Crystal & Space group & Theory & Result & experiment \\
\hline
La2BiCuSe5 & No. 36 & r2SCAN+rVV10 & electrons per atom (filled shells, Cu 3d) 9.7; band centre from the valence band top (filled shells, Cu 3d) -1.95 eV; electrons per atom (filled shells, Se 4p) 4.6; band centre from the valence band top (filled shells, Se 4p) -3.00 eV & - \\
copper mercury iodide & No. 111 & hybrid DFT (HSE06) & calculated least direct gap 1.47 eV; calculated band gap with spin-orbit coupling 1.23 eV; calculated least direct gap with spin-orbit coupling 1.24 eV & Cu2HgI4 (I-42m): band gap = 1.96 eV (film, optical measurement) \\